Experimentally, Na2NiO2 (Cmc21) has a = 2.82, b = 10.14, c = 8.28 Å (diffraction, on the paper's own axes).
Task: estimate the r²SCAN result for Na2NiO2 (Cmc21).
Answer: unit-cell parameter a 2.806 Å, length of lattice vector b 10.01 Å and lattice constant c 8.277 Å

Q: What does HSE06 give for the (010) facet of Cd4ZnS4Se (Imm2) (film thickness 4.1 Å)?
A: The nearest-neighbor distance averaged over all atoms is 2.415 Å, the geometric slab thickness excluding atomic radii is 3.073 Å and the separation of the closest pair of atoms is 2.257 Å.

Q: What does HSE06+D3(BJ) give for HfTiSnS6 (R3)?
A: The calculated largest E_g near the Fermi energy is 0.991 eV and the calculated HOMO-LUMO gap is 0.991 eV.

Task: estimate the PBEsol result for Hf2NiGeSi (C2/m) (remark: without LO-TO splitting).
Answer: maximum zone-center phonon frequency (no LO-TO splitting) 429 cm⁻¹

Task: estimate the PBEsol result for Co substituting for Ag (CoAg) (site 2 of 3) in Ag4SiSe4 (Cm) (1 out of 16).
Answer: unit-cell parameter a 8.787 Å, length of lattice vector b 8.796 Å, lattice constant c 6.508 Å, average nearest-neighbor distance at the 7-coordinate dopant site 2.606 Å and ΔV/V (per-atom volumes) -1.945 %

Q: What does PBEsol+SOC give for Ti substituting for Hf (TiHf) (8-fold site) in Hf5Ge3 (P63/mcm) (x_Ti = 10%)?
A: The electronic density of states near the Fermi level (within about 0.4 eV) is 0.547 states/eV per atom.

Q: What does HSE06 give for Hf2Zn (I4/mmm) (remark: doubtful: it includes the strain energy of another functional's geometry)?
A: The ΔH_f is -0.18 eV per atom.

Q: What does HSE06 give for a neutral Co-on-Sc antisite in ScCoCuSn (F-43m) (32-atom cell, from the pure elements) (remark: doubtful: it includes the strain energy of another functional's geometry)?
A: The defect formation energy is -5.77 eV.